When LaCuIn (P63/mmc) is calculated with HSE06, the calculated E_g is 0.00 eV.

In the lab, SnO2 (rutile (cassiterite), P42/mnm) at ambient pressure shows a highest zone-centre phonon of 773 cm⁻¹ (Raman). We ran HSE06 on rutile tin(IV) oxide (P42/mnm) (at a pressure of 4.5 GPa) (remark: without LO-TO splitting) and found that its highest optical phonon frequency at Γ is 802 cm^-1.

We ran PBEsol on YSc2InN4 (I-4m2) and found that its calculated E_g (direct) is 0.685 eV.

We ran HSE06+D3 on Au2Al2SeS3 (Pm) and found that its calculated E_g is 2.40 eV.